First-principles data

At the r²SCAN level, the B19 Mg0.5Cd0.5 (110) surface (8.2 Å film) shows a workfunction of 3.89 eV.
At the PBEsol level, the (010) surface of HfTiNbN3 (space group Imm2) (8.7 Å film) shows a workfunction of 2.78 eV.
At the PBEsol level, the Fe5Co2 (110) surface (space group C2/m) (3.8 Å film) shows a workfunction of 4.61 eV.
According to r2SCAN+D3(BJ), the (100) surface of IrO2 (space group P42/mnm) (6.8 Å film) has a workfunction of 6.41 eV.
At the PBE level, a sheet of ordered FeS0.5Te0.5 (remark: doubtful) shows a workfunction of 4.81 eV.
At the PBEsol level, the C54 titanium digermanide (001) surface (6.6 Å film) shows a workfunction of 4.14 eV.
According to r²SCAN, the (100) surface of IrCoGeSi (space group P21) (18.8 Å film) has a workfunction of 4.64 eV.
According to r²SCAN, the hexagonal tantalum disilicide (0001) surface (8.7 Å film) has a workfunction of 4.17 eV. Measurements on TaSi2 (P6422) find a work function of 4.75 eV.
According to PBEsol, the (010) surface of TiSi (space group Cmmm) (8.2 Å film) has a workfunction of 3.65 eV.
According to PBEsol, a sheet of Ge4H (with Br for the outermost H) has a workfunction of 5.08 eV.
According to LDA, the epsilon-AuSn2 (100) surface (3.5 Å film) has a workfunction of 4.54 eV.
At the PBEsol level, the AgAl6 (100) surface (space group C2/m) (4.3 Å film) shows a workfunction of 4.45 eV.
According to rev-vdW-DF2, a sheet of PdPtSTe (space group R3m) (4 layers) (remark: doubtful) has a workfunction of 5.75 eV.
According to rSCAN, a sheet of TaS2 (space group R-3m) (3 layers) has a workfunction of 5.24 eV. In experiments on TaS2 (P63/mmc), the work function is 5.6 eV.
At the LDA level, the Fe2PtPd (110) surface (space group Pmmm) (4.3 Å film) shows a workfunction of 5.12 eV.
At the LDA level, the Y4AgHg2In (11-20) surface (space group R-3m) (5.2 Å film) shows a workfunction of 3.05 eV.